Calculated properties

- polar orthorhombic HfO$_{2}$ (space group Pca2₁), (111) film, -2% epitaxial strain: r2SCAN (remark: not checked against measurements) a-axis lattice parameter 5.198 Å, unit-cell edge b 4.994 Å, lattice constant c 5.027 Å
- Y$_{6}$Pt$_{13}$Al$_{4}$ (#229): r2SCAN a-axis length 9.486 Å; vs expt.: a = 9.442 Å (293 K, diffraction)
- SrTiO$_{3}$ perovskite, (001) layer biaxially strained by -3%, I4cm space group, pseudocubic a axis no longer than b: r2SCAN+rVV10 (remark: not checked against measurements) cell length a 3.780 Å, cell parameter along the b axis 3.780 Å, lattice parameter c 4.037 Å, V/Z 57.70 Å3, average cation–anion–cation bond angle between linked octahedra 167.8 deg
- rutile-type TiO$_{2}$–SnO$_{2}$ superlattice with (100) interfaces, layer thicknesses of 3 and 1 cation planes, stress-free P2/m structure, axes labeled as in ideal rutile: LDA (remark: not checked against measurements) cell length a 4.605 Å, cell parameter along the b axis 4.598 Å, lattice parameter c 2.983 Å, V/Z 31.58 Å3
- AlN constrained to the flat-layered hexagonal structure with La (8.33% of total cations) segregated to every second cation layer along [0001], Al$_{44}$La$_{4}$N$_{48}$ supercell, zero stress: LDA (remark: not checked against measurements) a-axis lattice parameter 3.389 Å, lattice constant c 4.193 Å
- layered hexagonal AlN doped with 16.7 cat% B, held flat, ε$_{xx}$ = ε$_{yy}$ = +3% referred to the wurtzite phase's (0001) plane, one SQS realization, Al$_{40}$B$_{8}$N$_{48}$: LDA (remark: not checked against measurements) a-axis lattice parameter 3.092 Å, lattice constant c 4.472 Å
- random substitutional Ag$_{0.833}$Zn$_{0.167}$ alloy with the fcc structure: r2SCAN a-axis lattice constant 4.064 Å, mean Ag-Ag bond length 2.887 Å, ⟨d(Ag-Zn)⟩ 2.840 Å, mean Zn-Zn bond length 2.895 Å
- perovskite SrTiO$_{3}$ supercell of 4 formula units with 2 Ti replaced by Y and 1 O removed, Pm-symmetry configuration, lowest in energy of those found, stress σ = 0, pseudocubic directions with c ≥ b ≥ a: LDA (remark: not checked against measurements) cell length a 4.002 Å, cell parameter along the b axis 4.011 Å, lattice parameter c 4.176 Å, V/Z 67.04 Å3, average cation–anion–cation bond angle between linked octahedra 152.7 deg, maximum lattice angle deviation from 90° 0.2 deg
- L12 TiIr$_{3}$ (#221): PBEsol a-axis length 3.833 Å; vs expt.: a = 3.845 Å (diffraction)
- wurtzite GaN alloyed with Lu at 25% of the cation sites, fully relaxed, single Ga$_{36}$Lu$_{12}$N$_{48}$ SQS: r2SCAN+rVV10 (remark: not checked against measurements) a-axis lattice parameter 3.312 Å, lattice constant c 5.242 Å
- wurtzite GaN with Zr on 6.25% of the cation sites and compensating vacancies on 2.08% of the cation sites, stress-free, one quasi-random Ga44Zr3N48 cell: r2SCAN+rVV10 (remark: not checked against measurements) a-axis lattice parameter 3.207 Å, lattice constant c 5.192 Å
- rock salt-type AlN:Yb (4.17% of cations), fully relaxed, single Al$_{46}$Yb$_{2}$N$_{48}$ SQS: LDA (remark: not checked against measurements) a-axis lattice parameter 4.053 Å
- 8-formula-unit anatase TiO$_{2}$ cell containing 2 La_Ti and 2 F_O, lowest-energy config. found, stress = 0, SG P$\bar{1}$, ideal anatase axes, a ≤ b: LDA (remark: not checked against measurements; the anatase cell is partly reconstructed) cell length a 3.695 Å, cell parameter along the b axis 3.757 Å, lattice parameter c 10.891 Å, V/Z 37.42 Å3, maximum lattice angle deviation from 90° 7.9 deg
- layered hexagonal (held flat) AlN with B on 4.17% of the cation sites, clamped to the wurtzite phase's (0001) plane at 0% biaxial strain, one quasi-random Al46B2N48 cell: r2SCAN+rVV10 (remark: not checked against measurements) a-axis lattice parameter 3.082 Å, lattice constant c 4.484 Å
- rock salt GaN, stress-free: r2SCAN a-axis lattice parameter 4.218 Å
- layered hexagonal Al$_{0.75}$Sc$_{0.25}$N doped with 16.7 cat% Ga, held flat, ε$_{xx}$ = ε$_{yy}$ = -1% referred to the wurtzite phase's (0001) plane, one SQS realization, Al$_{28}$Sc$_{12}$Ga$_{8}$N$_{48}$: r2SCAN+rVV10 (remark: not checked against measurements) a-axis lattice parameter 3.195 Å, lattice constant c 4.621 Å
- wurtzite AlN alloyed with Sc at 27.1% of the cation sites, (0001) film, in-plane biaxial strain +1%, a single quasi-random Al$_{35}$Sc$_{13}$N$_{48}$ configuration: PBEsol (remark: not checked against measurements) a-axis lattice parameter 3.267 Å, lattice constant c 4.934 Å
- perovskite (SrTiO$_{3}$)_4 containing 1 substitutional Hf at Ti positions, coherent epitaxial (001) film on SrMoO$_{3}$ substrate, space group P1, axes a$_{pc}$ ≤ b$_{pc}$: PBEsol (remark: not checked against measurements; for one orientation of the dopants) cell length a 3.951 Å, cell parameter along the b axis 3.951 Å, lattice parameter c 3.953 Å, V/Z 61.70 Å3, average cation–anion–cation bond angle between linked octahedra 165.7 deg, maximum lattice angle deviation from 90° 0.1 deg
- polar orthorhombic (Pca21) Hf0.5Zr0.5O2 with La on 3.12% of the cation sites, Y on 3.12% of the cation sites and compensating vacancies on 1.56% of the O sites, stress-free, one quasi-random Hf15Zr15LaYO63 cell: HSE06 (remark: not checked against measurements) a-axis lattice parameter 5.274 Å, unit-cell edge b 5.064 Å, lattice constant c 5.106 Å
- wurtzite AlN alloyed with Lu at 25% of the cation sites, fully relaxed, single Al$_{36}$Lu$_{12}$N$_{48}$ SQS: r2SCAN (remark: not checked against measurements) a-axis lattice parameter 3.263 Å, lattice constant c 5.088 Å
- anatase-phase TiO$_{2}$ in which 1 N and 1 F replace O atoms in a cell of 8 formula units, lowest arrangement found, stress-free, space group Cmm2, the ideal anatase cell's axes a ≤ b: LDA (remark: not checked against measurements) cell length a 3.748 Å, cell parameter along the b axis 3.776 Å, lattice parameter c 9.451 Å, V/Z 33.44 Å3
- wurtzite GaN alloyed with In at 16.7% of the cation sites, fully relaxed, single Ga$_{40}$In$_{8}$N$_{48}$ SQS: HSE06 (remark: not checked against measurements) a-axis lattice parameter 3.243 Å, lattice constant c 5.263 Å
- FeB-type YPt (Pnma), axes b < c < a: r2SCAN a-axis length 7.075 Å, unit-cell edge length b 4.491 Å, lattice parameter c 5.557 Å
- Si-substituted AlN in the zinc blende structure, 18.8% of cation sites, charge-balanced by empty cation sites (6.25% of cation sites), fully relaxed, single Al$_{36}$Si$_{9}$N$_{48}$ SQS: PBEsol (remark: not checked against measurements) a-axis lattice parameter 4.340 Å